DFT-r2SCAN predicts that Lu1 Na1 Po2 in R-3m, #166 has a mean electronic dielectric constant ε∞ of 7.728 and a static refractive index n(0) averaged over directions of 2.780.
DFT-r2SCAN predicts that K2Mg3GeP4 in C222 has a mean electronic dielectric constant ε∞ of 5.957 and a static refractive index n(0) averaged over directions of 2.441.
r²SCAN+D3(BJ) predicts that Cs1 Ga2 Li1 S4 in I-4, #82 has a mean electronic dielectric constant ε∞ of 4.526, a static refractive index n(0) averaged over directions of 2.127 and a birefringence (ne − no) of -0.051.
DFT-PBEsol predicts that Bi1 Na2 Sb1 Se4 in P2/m, #10 (remark: doubtful) has a mean electronic dielectric constant ε∞ of 11.45 and a static refractive index n(0) averaged over directions of 3.383.
DFT-PBEsol predicts that Br6 Rb1 Sn1 Y1 in P312, #149 (on the lattice of RbScSnBr6) has a mean electronic dielectric constant ε∞ of 3.544, a static refractive index n(0) averaged over directions of 1.883 and a birefringence (ne − no) of -0.200.
DFT-r2SCAN predicts that AcHgO6I in P312 (+1.5% biaxial strain in the (0001) plane) has a mean electronic dielectric constant ε∞ of 3.883, a static refractive index n(0) averaged over directions of 1.970 and a birefringence (ne − no) of -0.171.
DFT-r2SCAN predicts that As1 F4 Tl1 in C2, #5 has a mean electronic dielectric constant ε∞ of 2.626 and a static refractive index n(0) averaged over directions of 1.620.
HLE16 gives zinc telluride (ZnTe) a mean electronic dielectric constant ε∞ of 6.373, a static refractive index n(0) averaged over directions of 2.525 and a birefringence (ne − no) of 0.000. Measurements on it find an electronic permittivity of 7.28 (sphalerite) and a refractive index of 3.1 (300 K, near the band gap, on its long-wavelength side).
DFT-PBEsol gives La2Al2Se3S in Pm a mean electronic dielectric constant ε∞ of 14.13 and a static refractive index n(0) averaged over directions of 3.758.
r²SCAN+D3(BJ)-ATM gives Cs1 I4 Li2 Rb1 in Imm2, #44 a mean electronic dielectric constant ε∞ of 2.920 and a static refractive index n(0) averaged over directions of 1.709.
DFT-r2SCAN gives Al1 Ba2 Ga3 Se8 in Pm, #6 a mean electronic dielectric constant ε∞ of 5.187 and a static refractive index n(0) averaged over directions of 2.277.
DFT-r2SCAN predicts that Au1 Cs1 Mg1 Te2 in Cmme, #67 has a mean electronic dielectric constant ε∞ of 5.078 and a static refractive index n(0) averaged over directions of 2.253.
DFT-PBEsol predicts that Al1 Cd1 Cu1 Te3 in Cm, #8 (remark: doubtful) has a mean electronic dielectric constant ε∞ of 10.16 and a static refractive index n(0) averaged over directions of 3.188.
DFT-PBEsol gives Be1 Hg1 S2 in Cm, #8 (+1.5% biaxial strain in the (001) plane, other dimensions held) (remark: doubtful) a mean electronic dielectric constant ε∞ of 7.560 and a static refractive index n(0) averaged over directions of 2.749.
HLE16 predicts that ordered Ge0.5Sn0.5O2 in Cc, #9 has a mean electronic dielectric constant ε∞ of 2.463 and a static refractive index n(0) averaged over directions of 1.569.
DFT-r2SCAN predicts that cadmium diphosphide (CdP2) in Pna2_1, #33 has a mean electronic dielectric constant ε∞ of 8.754 and a static refractive index n(0) averaged over directions of 2.959. In the lab, CdP2 (P43212) shows a refractive index of 3.422 (single crystal, at 632.8 nm, in the basal plane, 293 K). In the lab, CdP2 (tetragonal) shows an electronic permittivity of 8.1 (single crystal, in the basal plane, 300 K, infrared reflectivity oscillator fit).